Pd₅Cu₂Ag (space group I4/mmm) / r²SCAN / average volume per atom 14.4 Å³ per atom
MgRh₅ (space group Cmmm) / r²SCAN / average volume per atom 14.1 Å³ per atom
EuPa₂O₆ (space group P3̄m1) / r²SCAN / average volume per atom 13.7 Å³ per atom
Nb₅Ga₃B (space group P6₃/mcm) / r²SCAN / average volume per atom 15.6 Å³ per atom
Bi₂SbS₄Br (space group C2/m) / r2SCAN+rVV10 / average volume per atom 24.6 Å³ per atom
FeP₄O₁₂ (space group P1̄) / r2SCAN+U / average volume per atom 13.8 Å³ per atom
Rb₂ZnSi₃O₈ (space group P1) / r²SCAN / average volume per atom 15.2 Å³ per atom
Cs₂TaClF₆ (space group C2/m) / r²SCAN / average volume per atom 22.7 Å³ per atom
UNi2 (space group P63/mmc) / r²SCAN / average volume per atom 14.3 Å³ per atom; vs expt.: volume = 14.69 Å³/atom (diffraction)
Ca₂Pd₃Ga₅ (space group Ibam) / r²SCAN / average volume per atom 18.7 Å³ per atom
Y4In2O (space group I4/mmm) / r²SCAN / average volume per atom 25.2 Å³ per atom
ZnInF₆ (space group R3̄) / r²SCAN / average volume per atom 13.1 Å³ per atom